Computed values

thallium monobromide (space group #225), on the lattice of TlCl / PBE0 / calculated lowest direct band-gap energy E_dir: 2.700 eV; vs experimental value: unstrained TlBr (Pm-3m): smallest direct gap = 3.05 eV (optical)
TiSiC2 (space group #160), +2% biaxial strain in the (0001) plane, other dimensions held / PBEsol (remark: doubtful) / strain-induced change in total energy: 11.82 meV atom⁻¹
ordered Sc0.5Al0.5N (space group #166) / PBEsol / atomic volume: 9.7 Å3/atom
ordered Mg0.5Zn0.5Se (space group #166) / PBEsol / Hill-averaged shear modulus GH: 35.13 GPa / aggregate Young's modulus Y (VRH): 90.80 GPa / elastic stiffness constant C11: 123.9 GPa / elastic stiffness constant C12: 51.83 GPa / elastic stiffness constant C13: 42.90 GPa
NbWMo2 (space group #65) / PBEsol / density of electronic states g(E) within roughly 0.2 eV on either side of the Fermi level: 0.449 states/eV per atom / average band velocity magnitude at EF: 7.225 10⁵ m/s / Hill-averaged shear modulus GH: 117.3 GPa / aggregate Young's modulus Y (VRH): 306.6 GPa / directionally averaged bare plasma frequency: 7.301 eV / product of resistivity and electron mean free path, averaged over directions: 8.369 10⁻¹⁶ Ω m²
TiNbC2 (space group P4/mmm) / SCAN / density of electronic states g(E) within roughly 0.4 eV on either side of the Fermi level: 0.295 states/eV per atom
PdRuGe (space group F-43m) / PBEsol / volumetric mass density: 9.931 g cm⁻³ / average nearest-neighbor distance: 2.478 Å / cell parameter a: 5.722 Å / average Ru-site bond length (10 nearest neighbors): 2.708 Å
ordered Na0.5Li0.5NO3 (space group #148) / PET-OMAD-S (machine-learned potential) / bulk modulus K: 35 GPa
bcc elemental barium / revTPSS / density of electronic states g(E) within roughly 0.2 eV on either side of the Fermi level: 1.341 states/eV per atom
orthorhombic ferrous disulfide / PBEsol / calculated band-gap energy: 0.92 eV
ordered In0.5Al0.5N (space group #160), -1.6% biaxial strain in the (0001) plane / HSE06@PBE / calculated lowest direct band-gap energy E_dir: 1.888 eV; vs experimental value: In0.5Al0.5N (alloy, wurtzite, P63mc): optical gap = 2.56 eV (film, sputtered on sapphire, degenerate n-type 10^20-10^21 cm-3, Burstein-Moss shifted)
Li8Se3O (space group #221) / PBE / electron band mass: 0.42 m_0
HfWN2 (space group #187) / LDA / formation energy per atom: -1.57 eV atom⁻¹
InAl2P2Sb (space group P3m1) / PBEsol / density of electronic states g(E) within roughly 0.2 eV on either side of the Fermi level: 0.156 states/eV per atom / Hill-averaged shear modulus GH: 25.87 GPa / aggregate Young's modulus Y (VRH): 68.17 GPa / elastic stiffness constant C11: 95.56 GPa / elastic stiffness constant C12: 41.90 GPa / elastic stiffness constant C13: 40.82 GPa
AgBiS2 (space group R-3m) / PBEsol / elastic stiffness constant C13: 61.22 GPa / elastic stiffness constant C33: 87.58 GPa / elastic stiffness constant C44: 17.38 GPa / VRH Poisson's ratio: 0.375 / longitudinal wave speed cL in a polycrystal: 3.734 km/s / polycrystalline transverse sound velocity: 1.670 km/s; vs experimental value: AgBiS2 (cation-disordered rock salt cubic, Fm-3m): longitudinal speed of sound = 3047 m/s, transverse speed of sound = 1476 m/s
B11 TiAg (space group P4/nmm) / PBEsol / elastic stiffness constant C44: 66.46 GPa / VRH Poisson's ratio: 0.328 / longitudinal wave speed cL in a polycrystal: 4.884 km/s / polycrystalline transverse sound velocity: 2.471 km/s / θD from elastic constants: 323.4 K